compound & symmetry & system & theory & remark & result & expt. \\
\hline
BaCF & C2/m & - & N12 & - & volume 21.0 Å³ per atom & - \\
caesium dichlorobromide & No. 194 & - & LDA & - & direction-averaged hole mass m$_{h}$ (harmonic mean) 2.405 m₀ & - \\
URb$_{2}$Br$_{6}$ & No. 225 & +4.5% isotropic strain within the (001) plane & PBEsol & - & ρ$_{calc}$ 4.455 g cm⁻³; average nearest-neighbor distance 2.987 Å; minimum first-shell coordination distance d$_{min}$ of Rb 3.831 Å; longest Rb–neighbour distance in the first coordination sphere 4.011 Å; out-of-plane strain normal to (001) -5.005 % & - \\
CuFeCa$_{2}$O$_{4}$ & No. 12 & at 4.5 GPa & HSE06 & doubtful & calculated VBM–CBM gap 1.35 eV & - \\
NaCl-type gallium(II) telluride & - & [001] axis strained uniaxially by -0.75% & HSE06 & - & volume 25.2 Å³ per atom & unstrained GaTe (C2/m): volume 29.94 Å³/atom (diffraction) \\
PdBaO$_{3}$ & No. 186 & - & PBEsol & - & c$_{33}$ 197.8 GPa; c$_{44}$ 12.02 GPa; Poisson's ratio (Voigt–Reuss–Hill average) 0.322; polycrystalline longitudinal elastic wave velocity v$_{l}$ 4.054 km/s; shear sound speed (polycrystalline) 2.078 km/s; Debye temperature Θ$_{D}$ from the average sound velocity 282.3 K & - \\
NiCdO$_{2}$ & No. 47 & - & r2SCAN & - & formation enthalpy -1.02 eV atom⁻¹ & - \\
SrCuMnGe2 & C2 & - & r2SCAN & not the ground state; doubtful & ΔE vs. I-4m2 order 32.73 meV atom⁻¹ & - \\
La$_{2}$Ru$_{2}$CPb$_{2}$ & No. 12 & at 2 GPa & AM05 & - & calculated VBM–CBM gap 0.00 eV & - \\
C$_{7}$H$_{6}$ClNO$_{2}$ & No. 2 & at 6 GPa & r2SCAN & - & direction-averaged hole mass m$_{h}$ (harmonic mean) 2.874 m₀ & - \\
zinc thiogallate & No. 164 & at 8 GPa & HSE06+D3 & - & a 3.582 Å; lattice parameter c 22.47 Å; ρ$_{calc}$ 4.430 g cm⁻³; average nearest-neighbor distance 2.240 Å; minimum first-shell coordination distance d$_{min}$ of Ga 2.153 Å; longest Ga–neighbour distance in the first coordination sphere 2.545 Å & ZnGa2S4 (phase not stated) at ambient pressure: density 3.8 g/cm³ (defect chalcopyrite structure uncertain) \\
Nb$_{2}$CoLaO$_{7}$Br & No. 123 & ε$_{biax}$ = +1.5% in the (001) plane, all other strains zero & r2SCAN & - & average nearest-neighbor distance 2.068 Å; minimum first-shell coordination distance d$_{min}$ of Br 2.790 Å; longest Br–neighbour distance in the first coordination sphere 2.790 Å & - \\
IrTaBaO$_{6}$ & No. 149 & - & HSE06 & - & largest local magnetic moment (spin contribution) 1.282 Bohr magnetons & - \\
ZnCd$_{3}$Mg$_{2}$S$_{6}$ & No. 10 & [001] axis strained uniaxially by -3% & HSE06@PBE & doubtful: the cell's symmetry or starting geometry may have kept it from a lower structure & calculated VBM–CBM gap 1.09 eV & - \\
Zn$_{6}$TeS$_{5}$ & No. 157 & - & PET-OMat-S+D3(BJ) (machine-learned potential) & - & c$_{44}$ 23.71 GPa; Poisson's ratio (Voigt–Reuss–Hill average) 0.316; polycrystalline longitudinal elastic wave velocity v$_{l}$ 4.889 km/s; shear sound speed (polycrystalline) 2.536 km/s; Debye temperature Θ$_{D}$ from the average sound velocity 307.5 K & - \\
TiTa$_{2}$Sr$_{3}$O$_{9}$ & No. 164 & - & PBEsol+D3(BJ)-ATM & - & N(E) within ~0.4 eV of E$_{F}$ 0.213 states/eV per atom; Voigt–Reuss–Hill shear modulus 100.4 GPa; isotropic Young's modulus in the Voigt–Reuss–Hill (VRH) scheme 257.1 GPa; c$_{11}$ 321.4 GPa; c$_{12}$ 119.9 GPa; c$_{13}$ 145.1 GPa & - \\
alpha-Zn3P2 & P42/nmc & -2% biaxial strain in the (001) plane & HSE06 & - & volume 18.3 Å³ per atom & unstrained Zn3P2 (P42/nmc): volume 18.59 Å³/atom (diffraction) \\
PtSnTi$_{2}$S$_{8}$ & No. 10 & - & HSE06+D3(BJ) & - & calculated E$_{g}$^dir 1.260 eV & - \\
AuAg6 & R-3m & at 10 GPa & r2SCAN & - & a 4.510 Å; lattice parameter c 19.31 Å; ρ$_{calc}$ 12.36 g cm⁻³; average nearest-neighbor distance 2.750 Å; minimum first-shell coordination distance d$_{min}$ of Ag 2.748 Å; longest Ag–neighbour distance in the first coordination sphere 2.773 Å & - \\
Al$_{2}$Ga$_{2}$B$_{3}$P$_{7}$ & No. 160 & - & MACE-MPA-0 (machine-learned potential) & - & c$_{44}$ 41.77 GPa; Poisson's ratio (Voigt–Reuss–Hill average) 0.302; Vickers hardness predicted by an empirical model 6.880 GPa; polycrystalline longitudinal elastic wave velocity v$_{l}$ 7.129 km/s; shear sound speed (polycrystalline) 3.796 km/s; Debye temperature Θ$_{D}$ from the average sound velocity 494.9 K & - \\
Ti2CN & P-3m1 & P-3m1 order with 33% unlike pairs & LDA & - & N(E) within ~0.4 eV of E$_{F}$ 0.331 states/eV per atom & - \\
AlGa$_{4}$B$_{3}$P$_{8}$ & No. 25 & - & r2SCAN & - & volume 16.8 Å³ per atom & - \\
FeAu & P4/mmm & - & mBEEF & - & formation enthalpy -0.04 eV atom⁻¹ & - \\
Zn$_{2}$Cd$_{2}$Se$_{3}$Te & No. 5 & -1% isotropic strain within the (001) plane & evGW0@r²SCAN & - & calculated VBM–CBM gap 1.86 eV & - \\
SbAs$_{5}$S$_{3}$Se$_{6}$ & No. 8 & [100] axis strained uniaxially by +3% & r²SCAN+D3(BJ) & - & longest S–neighbour distance in the first coordination sphere 3.117 Å; mean ε$_{trans}$ -0.164 % & - \\
ZrCrRh2 & Pmmm & - & PBEsol & - & net spin moment 0.00 μB/atom & - \\
NiAgCu6 & Pmm2 & -1% biaxial strain in the (010) plane & r²SCAN+SOC & - & calculated VBM–CBM gap 0.00 eV & - \\
SrVFeP2 & I-4m2 & - & r2SCAN & doubtful & c$_{13}$ 50.34 GPa; c$_{33}$ 98.78 GPa; c$_{44}$ 26.22 GPa; largest local magnetic moment (spin contribution) 2.716 Bohr magnetons; Poisson's ratio (Voigt–Reuss–Hill average) 0.292; polycrystalline longitudinal elastic wave velocity v$_{l}$ 5.074 km/s & - \\
stannous oxide & No. 62 & - & rev-vdW-DF2 & - & calculated VBM–CBM gap 1.50 eV & SnO (P4/nmm): band gap 0.7 eV \\
PbO & P63mc & - & rev-vdW-DF2 & - & volume 21.5 Å³ per atom & PbO (P4/nmm): volume 19.83 Å³/atom (295 K, diffraction) \\
C$_{4}$H$_{7}$N$_{3}$Te$_{2}$ & No. 14 & - & HSE06+D3 & - & avg. 1NN shell distance (Te site) 2.049 Å & - \\
PbCo2F6 & P-31m & - & AM05 & - & largest local magnetic moment (spin contribution) 2.557 Bohr magnetons & - \\